DFT results

## Cd₂SSe (P3m1)
DFT-PBEsol results
mass density: 5.307 g/cc
average nearest-neighbor distance ⟨dNN⟩: 2.557 Å
a-axis lattice constant: 4.205 Å
unit cell dimension c: 13.72 Å
avg. NN distance at the Cd site (4 neighbors): 2.576 Å

## wurtzite AlN
DFT (LDA) results
mass density: 3.313 g/cc
average nearest-neighbor distance ⟨dNN⟩: 1.880 Å
a-axis lattice constant: 3.095 Å
unit cell dimension c: 4.953 Å
avg. NN distance at the N site (4 neighbors): 1.883 Å
experiment: density 3.26 g/cm³ (point group 6mm), a = 3.112, c = 4.98 Å

## Ga₂NP (R3̄m)
DFT-PBEsol results
mass density: 5.967 g/cc
average nearest-neighbor distance ⟨dNN⟩: 2.281 Å
a-axis lattice constant: 3.219 Å
unit cell dimension c: 17.16 Å
avg. NN distance at the Ga site (6 neighbors): 2.352 Å

## Si (I4/mmm), starting from the Immm structure
DFT-PBE results
mass density: 3.199 g/cc
average nearest-neighbor distance ⟨dNN⟩: 2.650 Å
a-axis lattice constant: 3.317 Å
unit cell dimension c: 2.650 Å
shortest Si–X distance (X any atom): 2.650 Å
experiment: Si (α): density 2.33 g/cm³ (298 K)

## Hf2W3N5 (R-3m)
DFT-PBEsol results
mass density: 15.41 g/cc
average nearest-neighbor distance ⟨dNN⟩: 2.183 Å
a-axis lattice constant: 3.206 Å
unit cell dimension c: 35.54 Å
avg. NN distance at the W site (6 neighbors): 2.164 Å

## LiGdO₂ (I4₁/amd)
DFT-PBEsol results
mass density: 6.143 g/cc
average nearest-neighbor distance ⟨dNN⟩: 2.255 Å
a-axis lattice constant: 4.463 Å
unit cell dimension c: 10.65 Å
avg. NN distance at the Gd site (6 neighbors): 2.283 Å

## ZrTi2O6 (C2)
DFT-PBEsol results
mass density: 2.476 g/cc
average nearest-neighbor distance ⟨dNN⟩: 1.824 Å
a-axis lattice constant: 10.34 Å
b-axis lattice constant: 5.730 Å
unit cell dimension c: 6.407 Å
cell angle beta (conventional cell): 90.96 degrees
experiment: ZrTi2O6 (srilankite, Pbcn): density 4.77 g/cm³

## LuAgSb4O12 (P-1)
DFT-PBEsol results
mass density: 6.463 g/cc
average nearest-neighbor distance ⟨dNN⟩: 1.976 Å
a-axis lattice constant: 5.403 Å
b-axis lattice constant: 6.765 Å
unit cell dimension c: 7.758 Å
avg. NN distance at the Sb site (5 neighbors): 1.996 Å

## AlNi (P3m1)
DFT-PBE results
mass density: 5.521 g/cc
average nearest-neighbor distance ⟨dNN⟩: 2.447 Å
a-axis lattice constant: 2.747 Å
unit cell dimension c: 11.83 Å
avg. NN distance at the Al site (12 neighbors): 2.666 Å
experiment: AlNi (Pm-3m): density 5.86 g/cm³

## cubic perovskite YAlO₃ (Pm3̄m)
DFT-PBEsol results
mass density: 5.469 g/cc
average nearest-neighbor distance ⟨dNN⟩: 1.991 Å
a-axis lattice constant: 3.678 Å
avg. NN distance at the Y site (12 neighbors): 2.601 Å
experiment: YAlO3 (perovskite, Pnma): density 5.35 g/cm³ (from unit-cell volume)

## Mg₃SSe₂ (P6̄m2)
DFT-PBE results
mass density: 3.614 g/cc
average nearest-neighbor distance ⟨dNN⟩: 2.702 Å
a-axis lattice constant: 3.794 Å
unit cell dimension c: 19.38 Å
avg. NN distance at the Mg site (6 neighbors): 2.722 Å

## VAlO₃ (R3̄)
DFT-PBEsol results
mass density: 4.531 g/cc
average nearest-neighbor distance ⟨dNN⟩: 1.881 Å
a-axis lattice constant: 4.842 Å
unit cell dimension c: 13.64 Å
shortest V–X distance (X any atom): 1.981 Å

## Sr2HfSnO6 (P4/mmm)
DFT-PBEsol results
mass density: 6.956 g/cc
average nearest-neighbor distance ⟨dNN⟩: 2.205 Å
a-axis lattice constant: 5.757 Å
unit cell dimension c: 4.095 Å
avg. NN distance at the Sr site (4 neighbors): 2.878 Å

## CdNi2O4 (Fd-3m), spins alternating (001) planes
DFT-PBEsol results
mass density: 6.487 g/cc
average nearest-neighbor distance ⟨dNN⟩: 1.950 Å

## BaPbZr₂O₆ (I4̄2m)
DFT-r2SCAN results
mass density: 7.137 g/cc
average nearest-neighbor distance ⟨dNN⟩: 2.229 Å
a-axis lattice constant: 5.870 Å
unit cell dimension c: 8.413 Å
avg. NN distance at the Pb site (8 neighbors): 2.803 Å

## Zr₂Hf₃ (R3̄m)
DFT-PBEsol results
mass density: 11.10 g/cc
average nearest-neighbor distance ⟨dNN⟩: 2.974 Å
a-axis lattice constant: 4.943 Å
unit cell dimension c: 15.23 Å
avg. NN distance at the Hf site (14 neighbors): 3.229 Å

## GaIn₅N₆ (Cm)
DFT-PBE results
mass density: 6.574 g/cc
average nearest-neighbor distance ⟨dNN⟩: 2.110 Å
a-axis lattice constant: 12.94 Å
b-axis lattice constant: 3.516 Å
unit cell dimension c: 8.368 Å
cell angle beta (conventional cell): 105.0 degrees

## HfTi₂C₃ (I4/mmm)
DFT-PBE results
mass density: 7.760 g/cc
average nearest-neighbor distance ⟨dNN⟩: 2.155 Å
a-axis lattice constant: 3.158 Å
unit cell dimension c: 13.31 Å
avg. NN distance at the Ti site (6 neighbors): 2.219 Å

## Sn₄C₃Ge (P3m1)
rVV10 results
mass density: 6.142 g/cc
average nearest-neighbor distance ⟨dNN⟩: 2.285 Å
a-axis lattice constant: 3.757 Å
unit cell dimension c: 12.91 Å
mean first-shell distance ⟨R⟩ for the Sn site: 2.266 Å

## C15 NbCo₂, -3% (001) biaxial strain
DFT-PBE results
mass density: 9.522 g/cc
average nearest-neighbor distance ⟨dNN⟩: 2.442 Å
minimum first-shell distance around Nb: 2.717 Å
maximum first-shell bond length around niobium: 2.882 Å
strain along the (001) plane normal: 3.063 %

## PbZrO₃ (Amm2)
DFT-PBE results
mass density: 7.720 g/cc
average nearest-neighbor distance ⟨dNN⟩: 2.104 Å
a-axis lattice constant: 4.153 Å
b-axis lattice constant: 5.914 Å
unit cell dimension c: 6.067 Å
shortest Pb–X distance (X any atom): 2.366 Å
experiment: a = 4.134, b = 5.89, c = 5.897 Å (diffraction, on the paper's own axes); PbZrO3 (Pbam): density 8.3 g/cm³

## Zn2SeTe (R3m)
DFT-PBEsol results
mass density: 5.579 g/cc
average nearest-neighbor distance ⟨dNN⟩: 2.487 Å
a-axis lattice constant: 4.142 Å
unit cell dimension c: 20.27 Å
avg. NN distance at the Zn site (4 neighbors): 2.538 Å

## rutile-type MgF₂
DFT-PBE results
mass density: 3.058 g/cc
average nearest-neighbor distance ⟨dNN⟩: 2.010 Å
a-axis lattice constant: 4.684 Å
unit cell dimension c: 3.084 Å
avg. NN distance at the Mg site (6 neighbors): 2.016 Å
experiment: density 3.177 g/cm³ (sellaite, rutile type, 291 K, X-ray diffraction), a = 4.621, c = 3.05 Å (sellaite, rutile type, 291 K, X-ray diffraction)

## In₂GaAs₃ (Imm2)
DFT-PBEsol results
mass density: 5.517 g/cc
average nearest-neighbor distance ⟨dNN⟩: 2.516 Å
a-axis lattice constant: 4.200 Å
b-axis lattice constant: 12.61 Å
unit cell dimension c: 5.956 Å
avg. NN distance at the As site (4 neighbors): 2.577 Å

## Pb2ZrRuO6 (P4/mmm)
DFT-PBE results
mass density: 8.510 g/cc
average nearest-neighbor distance ⟨dNN⟩: 2.183 Å
a-axis lattice constant: 4.098 Å
unit cell dimension c: 8.165 Å
avg. NN distance at the Ru site (6 neighbors): 2.024 Å

## LaHfNO₂ (I2₁2₁2₁)
DFT-r2SCAN results
mass density: 8.675 g/cc
average nearest-neighbor distance ⟨dNN⟩: 2.175 Å
a-axis lattice constant: 5.856 Å
b-axis lattice constant: 5.864 Å
unit cell dimension c: 8.103 Å
shortest Hf–X distance (X any atom): 2.069 Å

## BaPd₂Bi₂ (P4/mmm)
DFT-PBEsol results
mass density: 9.581 g/cc
average nearest-neighbor distance ⟨dNN⟩: 2.945 Å
a-axis lattice constant: 4.586 Å
unit cell dimension c: 6.331 Å
avg. NN distance at the Bi site (6 neighbors): 2.907 Å

## InGa₂AlAs₄ (R3m)
DFT-PBEsol results
mass density: 5.004 g/cc
average nearest-neighbor distance ⟨dNN⟩: 2.471 Å
a-axis lattice constant: 4.082 Å
unit cell dimension c: 40.07 Å
avg. NN distance at the As site (4 neighbors): 2.503 Å

## Ba₂LaSbO₆ (C2/m)
DFT-r2SCAN results
mass density: 6.487 g/cc
average nearest-neighbor distance ⟨dNN⟩: 2.186 Å
a-axis lattice constant: 10.55 Å
b-axis lattice constant: 6.095 Å
unit cell dimension c: 6.152 Å
cell angle beta (conventional cell): 125.2 degrees

## Sn₂SSeTe₂ (P3m1)
PBE+D3(BJ) results
mass density: 6.192 g/cc
average nearest-neighbor distance ⟨dNN⟩: 2.804 Å
a-axis lattice constant: 3.915 Å
unit cell dimension c: 24.40 Å

## γ-CuBr
DFT-r2SCAN results
mass density: 5.266 g/cc
average nearest-neighbor distance ⟨dNN⟩: 2.449 Å
a-axis lattice constant: 5.656 Å
avg. NN distance at the Br site (4 neighbors): 2.449 Å
experiment: density 5.17 g/cm³ (zincblende), a = 5.691 Å (sphalerite, 298 K)

## TiW3Al2C2 (P-3m1), P-3m1 order with 17% unlike pairs
DFT-PBEsol results
mass density: 10.72 g/cc
average nearest-neighbor distance ⟨dNN⟩: 2.267 Å
a-axis lattice constant: 2.992 Å
unit cell dimension c: 27.08 Å